Computed values

With r2SCAN, we obtain for Al4NP3 [#160] (remark: without LO-TO splitting) a highest zone-center phonon of 700 cm⁻¹.

With r2SCAN, we obtain for GaB2As2Sb [#156] (remark: without LO-TO splitting) a highest zone-center phonon of 635 cm⁻¹.

With PBE, we obtain for a 2D sheet of TiSnS4 (remark: without LO-TO splitting) a highest zone-center phonon of 358 cm⁻¹.

Calculations on a 2D sheet of Al2SeS (in the Ga2SeS lattice) with PET-MAD-S 1.6+D3(BJ) (machine-learned potential) (remark: without LO-TO splitting) yield a highest zone-center phonon of 459 cm⁻¹.

Calculations on AlSnTe2 [#123] with PET-OMat-S (machine-learned potential) (remark: without LO-TO splitting) yield a highest zone-center phonon of 92 cm⁻¹.

Calculations on Al3As2Sb [#156] (-4.5% biaxial strain in (11-20), no Poisson relaxation) with PET-OMat-S+D3(BJ) (machine-learned potential) (remark: without LO-TO splitting) yield a highest zone-center phonon of 413 cm⁻¹.

Calculations on Cs2SiF6 [#225] (+2% uniaxial deformation along [111], cell otherwise fixed) with PBEsol (remark: without LO-TO splitting) yield a highest zone-center phonon of 702 cm⁻¹. As measured, unstrained Cs2SiF6 (Fm-3m) has a highest zone-centre phonon of 723 cm⁻¹ (powder, infrared absorption in Nujol mull).

Calculations on ZnSnO3 [#155] with PBEsol (remark: without LO-TO splitting) yield a highest zone-center phonon of 642 cm⁻¹.